Computed values

With DFT-r2SCAN, we obtain for Ta2Ag2C (space group R-3m) a mass density of 12.67 g/cm³, a mean nearest-neighbour (NN) spacing of 2.455 Å, a unit cell dimension a of 3.069 Å, a lattice parameter c of 28.41 Å and an average of the 13 shortest interatomic distances from the Ag site of 3.040 Å. Calculations on CoN (space group P-6m2) with DFT-r2SCAN yield a mass density of 7.660 g/cm³, a mean nearest-neighbour (NN) spacing of 2.003 Å, a unit cell dimension a of 2.678 Å, a lattice parameter c of 2.547 Å and a shortest distance between cobalt and a neighbouring atom of 2.003 Å. Calculations on SrRhO3 (space group Imma) with DFT-r2SCAN yield a mass density of 6.501 g/cm³, a mean nearest-neighbour (NN) spacing of 2.087 Å, a unit cell dimension a of 5.505 Å, a b of 7.844 Å, a lattice parameter c of 5.644 Å and an average of the 6 shortest interatomic distances from the Rh site of 2.004 Å. With r²SCAN+D3(BJ), we obtain for 1T-NbS2 (space group P-3m1) a mass density of 4.533 g/cm³, a mean nearest-neighbour (NN) spacing of 2.471 Å, a unit cell dimension a of 3.366 Å, a lattice parameter c of 5.864 Å and a shortest distance between niobium and a neighbouring atom of 2.471 Å. In experiments on NbS2 (P-3m1), a = 3.42, c = 5.938 Å (film, 293 K, synchrotron powder XRD). In experiments on NbS2 (rhombohedral, R3m), the density is 4.4 g/cm³ (298 K). With DFT-r2SCAN, we obtain for Pd2Pt6Zr (space group Imm2) a mass density of 17.43 g/cm³, a mean nearest-neighbour (NN) spacing of 2.790 Å, a unit cell dimension a of 3.937 Å, a b of 8.445 Å, a lattice parameter c of 8.451 Å and an average of the 12 shortest interatomic distances from the Zr site of 2.797 Å. Calculations on LuAlO3 (space group R3m) with DFT-HSE06 yield a mass density of 8.277 g/cm³, a mean nearest-neighbour (NN) spacing of 1.921 Å, a unit cell dimension a of 5.176 Å, a lattice parameter c of 6.484 Å and an average of the 3 shortest interatomic distances from the Lu site of 2.325 Å. Experiment gives LuAlO3 (perovskite, Pnma) a density of 8.34 g/cm³ (single crystal). With DFT-r2SCAN, we obtain for Mn5Te4 (space group I4/m) (spins alternating (001) planes) a mass density of 6.040 g/cm³ and a mean nearest-neighbour (NN) spacing of 2.814 Å. With DFT-r2SCAN, we obtain for SiTe3 (space group P4/mmm) a mass density of 5.865 g/cm³, a mean nearest-neighbour (NN) spacing of 3.073 Å, a unit cell dimension a of 4.346 Å, a lattice parameter c of 6.158 Å and an average of the 6 shortest interatomic distances from the Si site of 3.075 Å.